crystal, symmetry, system, method, remark, result, measured
Li2PdIn, F-43m, -, r2SCAN, -, DOS within ~0.2 eV of EF 0.354 states/eV per atom; average vF 9.336 10⁵ m/s, -
PtPd3Ni2Si3, Amm2, +2% uniaxial strain along [100], LDA (VWN), -, DOS within ~0.2 eV of EF 0.227 states/eV per atom, -
ZrSi3C2Ge2, P3m1, -, PBE, -, DOS within ~0.2 eV of EF 0.324 states/eV per atom, -
TiTa, P4/mmm, -, PBE, -, DOS within ~0.2 eV of EF 1.592 states/eV per atom, -
Hf2V3N5, R-3m, -, PBEsol, -, DOS within ~0.2 eV of EF 0.667 states/eV per atom, -
Li2CdPb, Fm-3m, -, r2SCAN, -, DOS within ~0.2 eV of EF 0.324 states/eV per atom; average vF 10.48 10⁵ m/s, -
Ta3V3GaGe, R3, -, PBE, -, DOS within ~0.2 eV of EF 1.493 states/eV per atom, -
Sn2CGe, R3m, "ε_[1-100] = +1%, uniaxial", PBEsol, -, "DOS within ~0.2 eV of EF 0.190 states/eV per atom; average vF 4.395 10⁵ m/s; total energy per atom referenced to zero strain 0.500 meV/atom; σ (uniaxial, tension positive) 0.848 GPa", -
titanium arsenide (TiAs), P6_3/mmc, -, PBEsol, -, DOS within ~0.2 eV of EF 0.454 states/eV per atom, -
WMoN2, Pmm2, "ε_[100] = -0.75%, uniaxial", WC, -, DOS within ~0.2 eV of EF 0.519 states/eV per atom; average vF 5.405 10⁵ m/s, -
SrMn2As2, P-3m1, (0001) in-plane biaxial strain of +1%, r2SCAN, not the ground state, DOS within ~0.2 eV of EF 0.914 states/eV per atom; spin polarization around the Fermi energy -44.11 %; maximum site-projected spin moment 3.310 μB, "unstrained SrMn2As2 (trigonal CaAl2Si2-type, P-3m1): ordered moment 3.6 μB (for Mn, neutron diffraction)"
Pd2SiGe, P2_1, "-3% strain along the [010] axis, no transverse cell relaxation", vdW-DF-cx, -, DOS within ~0.2 eV of EF 0.301 states/eV per atom, -
hcp iron, P6_3/mmc, "ε_[11-20] = +3%, uniaxial", PBE, doubtful, "DOS within ~0.2 eV of EF 1.304 states/eV per atom; average vF 3.494 10⁵ m/s; total energy per atom referenced to zero strain 12.14 meV/atom; σ (uniaxial, tension positive) 12.33 GPa", -
Ba2HfTiSe6, P-3m1, +2% uniaxial strain along [0001], PBEsol, -, "DOS within ~0.2 eV of EF 0.270 states/eV per atom; total energy per atom referenced to zero strain 2.679 meV/atom; σ (uniaxial, tension positive) 1.736 GPa", -
CoAg, P-6m2, "ε_[11-20] = -1%, uniaxial", WC, -, DOS within ~0.2 eV of EF 1.127 states/eV per atom; average vF 3.052 10⁵ m/s; spin polarization around the Fermi energy -73.96 %; maximum site-projected spin moment 1.792 μB, -
TiSnSe4, P2/m, (100) in-plane biaxial strain of -3%, optB88-vdW, -, DOS within ~0.2 eV of EF 0.258 states/eV per atom, -
Zr4MoC5, R-3m, "+2.4% strain along the [0001] axis, no transverse cell relaxation", PBEsol, -, "DOS within ~0.2 eV of EF 0.240 states/eV per atom; total energy per atom referenced to zero strain 9.615 meV/atom; σ (uniaxial, tension positive) 10.76 GPa", -
WC-type niobium nitride, -, (0001) in-plane biaxial strain of -0.8%, PW91, -, DOS within ~0.2 eV of EF 0.109 states/eV per atom, -
TiTaC2, Pmmn, strained +4.5% in shear between [001] and [100], WC, -, DOS within ~0.2 eV of EF 0.308 states/eV per atom, -
Li2ScTa, Pmm2, +1.5% uniaxial strain along [100], LDA, "doubtful: the average over energy may be far from the value at the Fermi level itself, and can even change the other way", DOS within ~0.2 eV of EF 0.740 states/eV per atom, -
iron selenide (FeSe), -, "freestanding sheet, in the unit cell of FeTe", PBEsol, doubtful, DOS within ~0.2 eV of EF 0.717 states/eV per atom, -
AlB2-type tantalum diboride, P6/mmm, "(0001)-plane biaxial strain: +1.5%, cell clamped out of plane", PBE, -, DOS within ~0.2 eV of EF 0.352 states/eV per atom; average vF 8.276 10⁵ m/s; total energy per atom referenced to zero strain 8.424 meV/atom; half-trace of the in-plane stress tensor (compression negative) 10.34 GPa, -
Ni2NBr, P3m1, pressurized to 20 GPa, PBEsol, -, DOS within ~0.2 eV of EF 0.920 states/eV per atom, -
Cu3PBi, Pmm2, -, PBE+D3(BJ), -, DOS within ~0.2 eV of EF 0.356 states/eV per atom, -
WMo7, P2/m, -, PBE, -, DOS within ~0.2 eV of EF 0.619 states/eV per atom, -
HfZrNbN3, P3m1, +3% uniaxial strain along [0001], PBE, -, "DOS within ~0.2 eV of EF 0.348 states/eV per atom; σ (uniaxial, tension positive) 9.094 GPa", -
BaSb2, P6/mmm, -, PBE, -, DOS within ~0.2 eV of EF 0.563 states/eV per atom; average vF 5.077 10⁵ m/s, -
Cu2NiSn, Fm-3m, -, TPSS, -, DOS within ~0.2 eV of EF 0.421 states/eV per atom; average vF 7.582 10⁵ m/s, -
PbBiInTe4, I-4m2, -, PBEsol, doubtful, DOS within ~0.2 eV of EF 0.292 states/eV per atom, -
NbSi4C5, R3m, -, GFN1-xTB (tight binding), -, DOS within ~0.2 eV of EF 0.436 states/eV per atom, -
TaAlW5Mo, R3m, -, LAK, -, DOS within ~0.2 eV of EF 0.593 states/eV per atom, -
SnMoO4, Cmmm, -, PBE, -, DOS within ~0.2 eV of EF 0.317 states/eV per atom; spin polarization around the Fermi energy 88.04 %; maximum site-projected spin moment 1.679 μB, -